Calculated properties

## MnMoTa2 (Fm-3m)
MN15-L results
electronic density of states near the Fermi level (within about 0.2 eV): 0.718 states/eV per atom
mean Fermi speed: 4.481 10⁵ m/s

## Br3Y (P63/m), cell parameters taken from CeBr3
r²SCAN results
electron band mass: 1.50 mₑ

## Ca2LuPd7P3 (I-4m2)
GGA-PBEsol results
electronic density of states near the Fermi level (within about 0.4 eV): 0.356 states/eV per atom
shear modulus (VRH average): 46.84 GPa
Hill-averaged Young's modulus: 125.7 GPa
C11: 189.8 GPa
C12: 91.60 GPa
C13: 108.0 GPa

## AlIn8 (I4/mmm)
PET-OMat-S (machine-learned potential) results
remark: without LO-TO splitting
top zone-centre optical mode: 116 cm⁻¹

## defect chalcopyrite HgIn2Te4 (I-4)
PBEsol+D3 results
cell volume per atom: 33 Å³ per atom
experiment: volume = 33.81 Å³/atom (diffraction)

## Ca4CuO5 (I4/m)
MACE-MPA-0 (machine-learned potential) results
C11: 52.04 GPa
C12: 218.4 GPa
C13: 73.02 GPa
C33: 191.1 GPa
C44: 68.44 GPa

## SnTi3 (Pm-3m), (110) in-plane biaxial strain of +2.4%
MS-B86bl results
electronic density of states near the Fermi level (within about 0.2 eV): 1.350 states/eV per atom
mean Fermi speed: 1.775 10⁵ m/s
E_strain: 14.03 meV atom⁻¹
average in-plane stress (tensile positive): 5.381 GPa

## C10H22MgN4O16P4 (P-1)
HSE06+D3(BJ) results
calculated band gap: 5.7 eV

## NbCu2 (I4/mmm)
SG4 results
C13: 147.4 GPa
C33: 216.3 GPa
C44: 111.8 GPa
ν (Hill average): 0.342
polycrystalline P-wave velocity: 5.297 km s⁻¹
vt (polycrystal): 2.597 km s⁻¹

## CsCl-type InYb
MS0 results
remark: doubtful
electronic density of states near the Fermi level (within about 0.2 eV): 0.418 states/eV per atom

## La2Zn3Ag5 (C2)
MACE-MPA-0 (machine-learned potential) results
cell volume per atom: 22 Å³ per atom

## Cu2Ge2U (P4/nmm)
PET-OMat-S (machine-learned potential) results
formation energy per atom: -0.2 eV/atom

## CoMn (Pnma)
LDA (VWN) results
calculated band gap: 0.0 eV

## OZn (P3m1), -2.4% strain applied along the [11-20] axis
rigid-ion Morse (force field) results
cell volume per atom: 12 Å³ per atom
experiment: unstrained OZn (P63mc): volume = 11.80 Å³/atom (diffraction)

## BPd3Yb (Pm-3m)
GGA-PBEsol results
remark: doubtful
electronic density of states near the Fermi level (within about 0.2 eV): 0.735 states/eV per atom

## As3B2In2Sb (Fmm2), pressure: 0.5 GPa
GGA-PBEsol results
electronic density of states near the Fermi level (within about 0.2 eV): 0.101 states/eV per atom